compound & symmetry & case & functional & remark & result & observed \\
\hline
Fe2CoNiB4 & Pm & +2% biaxial strain in the (001) plane & PET-OMat-S (machine-learned potential) & - & volume 8 Å³/atom & - \\
tetragonal CoNi3Si8 & P4/mmm & - & DFT-PBEsol & - & density of states within about 0.4 eV of the Fermi level 0.182 states/eV per atom & - \\
Ag2CuSn & Pm & +1.6% uniaxial strain along [010], other dimensions held & DFT-PBE & - & mean distance to the nearest neighbour 2.842 Å; shortest distance from Ag to its first shell of neighbours 2.794 Å; longest distance from Ag to its first shell of neighbours 3.287 Å & - \\
CsCl-type YRh & - & - & DFT (LDA) & doubtful & density of states within about 0.2 eV of the Fermi level 0.517 states/eV per atom; mean Fermi velocity 4.880 10⁵ m/s & - \\
LiAgClBr & P4/mmm & -2.4% biaxial strain in the (100) plane & DFT-PBE & without LO-TO splitting & highest zone-center phonon frequency 171 cm-1 & - \\
cubic Ti & Fm-3m & (110)-plane biaxial strain: -3% & GFN1-xTB (tight binding) & - & volume 18 Å³/atom & unstrained Ti (P63/mmc): volume = 17.64 Å³/atom (diffraction) \\
Pb5GeS4Se2 & C2/m & - & SevenNet-l3i5 (machine-learned potential) & - & formation energy -0.5 eV/atom & - \\
tetragonal Hf2SnSiO8 & I-4m2 & (001)-plane biaxial strain: -1.5% & PET-OMAD-S (machine-learned potential) & - & volume 12 Å³/atom & - \\
hexagonal ordered In0.5Ga0.5Se & P-6m2 & (0001) in-plane biaxial strain of +1.6%, no out-of-plane cell relaxation & PET-OMAD-S+D3(BJ) (machine-learned potential) & - & energy relative to the unstrained cell 4.092 meV/atom; mean in-plane stress, positive in tension 1.586 GPa & - \\
tetragonal K2EuNb2O7 & I4/mmm & - & PBE+U & - & formation energy -3.0 eV/atom & - \\
orthorhombic Mg3PAs & Cmme & - & PET-MAD-S 1.6 (machine-learned potential) & - & bulk modulus 57 GPa & - \\
AgGaSSe & - & free-standing 2D crystal, in the InGaSSe lattice & MS2 & - & computed band gap 0.0 eV & - \\
tetragonal Pb2SnTiO6 & P4mm & - & SevenNet-l3i5+D3(BJ) (machine-learned potential) & without LO-TO splitting & highest zone-center phonon frequency 731 cm-1 & - \\
monoclinic Ti2ZrMoSi4 & Pm & - & r2SCAN+rVV10 & - & density of states within about 0.2 eV of the Fermi level 0.508 states/eV per atom & - \\
tetragonal Fe3Co2Ni & P4/mmm & uniaxially strained by +2% along [001] & DFT (LDA) & - & volume 11 Å³/atom & - \\
gray antimony (Sb) & - & uniaxially strained by -1% along [11-20] & PBEsol+SOC & doubtful & density of states within about 0.2 eV of the Fermi level 0.090 states/eV per atom & - \\
rhombohedral ordered Sn0.5Ge0.25Si0.25 & R3m & - & PET-OMAD-S (machine-learned potential) & - & formation energy 0.2 eV/atom & - \\
trigonal SnPbSSe & P3m1 & - & DFT (LDA) & without LO-TO splitting & highest zone-center phonon frequency 212 cm-1 & - \\
MoRuN2 & Pnnm & - & MACE-MPA-0 (machine-learned potential) & doubtful: the cells may differ in a second way, such as a distortion that only some of them made, so their differences needn't come from the stated change & volume 10 Å³/atom & - \\
cubic Ag2O & Pn-3m & -1.6% biaxial strain in the (001) plane & B3LYP & - & computed band gap 1.5 eV & unstrained Ag2O (Pn-3m): band gap = 1.2 eV (300 K) \\
trigonal AuInSe2 & P3m1 & - & AM05 & doubtful & mean Fermi velocity 3.550 10⁵ m/s & - \\
orthorhombic CrNbO2S2 & Cmmm & - & DFT-PBE & - & density 4.612 g/cm³; mean distance to the nearest neighbour 2.134 Å; lattice constant a 6.543 Å; lattice constant b 8.530 Å; lattice constant c 3.110 Å; mean distance from the Nb site to its 2 nearest neighbours 2.019 Å & - \\
monoclinic Mg3Al4 & C2/m & (001)-plane biaxial strain: -1% & DFT (r2SCAN) & - & density of states at the Fermi level 0.369 states/eV per atom & - \\
rhombohedral ordered Ga0.75Al0.25P & R3m & +6.75% [1-100]/[11-20] shear strain & DFT-PBEsol & - & energy relative to the unstrained cell 15.97 meV/atom; shear stress 3.744 GPa & - \\
orthorhombic SiMoN2F4 & Amm2 & - & PET-MAD-S 1.6+D3(BJ) (machine-learned potential) & - & formation energy -2.1 eV/atom & - \\
cubic perovskite CsCdF3 & - & (001)-plane biaxial strain: -2.4% & DFT-PBEsol & doubtful & hole mass (harmonic mean over directions) 0.883 m_e & - \\
orthorhombic KLaHf2O6 & Amm2 & - & DFT-PBEsol & - & mean electron effective mass 0.68 m_e & - \\
rhombohedral ScInO3 & R3c & (10-10)-plane biaxial strain: +0.75% & DFT-PBE & - & hole mass (harmonic mean over directions) 1.755 m_e & - \\
TaAs & I41md & - & MACE-MPA-0 (machine-learned potential) & - & volume 17 Å³/atom & - \\
tetragonal Cr2HfCN2 & I4/mmm & - & PET-OMat-S (machine-learned potential) & not the ground state & volume 10 Å³/atom & - \\
orthorhombic TiFeH2 & Pmma & - & DFT-PBE & - & net magnetic moment 0.3 μB/atom & - \\
orthorhombic Os2Si3 & Pbcn & (001)-plane biaxial strain: -1.5% & PET-MAD-S 1.6 (machine-learned potential) & - & energy relative to the unstrained cell 8.020 meV/atom; mean in-plane stress, positive in tension -6.234 GPa & - \\